NaCa2Fe2O5 (space group P1, #1) by r²SCAN+U -> average volume per atom 11.8 Å³/atom
RuV2O6 (space group P21, #4) by r²SCAN -> average volume per atom 10.0 Å³/atom
β-CoGa, spin polarization neglected by r²SCAN -> average volume per atom 11.5 Å³/atom [experiment: CoGa (Pm-3m): volume = 11.98 Å³/atom (diffraction)]
ZrFe4Zn4Al4 (space group I4/mmm) by r²SCAN -> average volume per atom 14.1 Å³/atom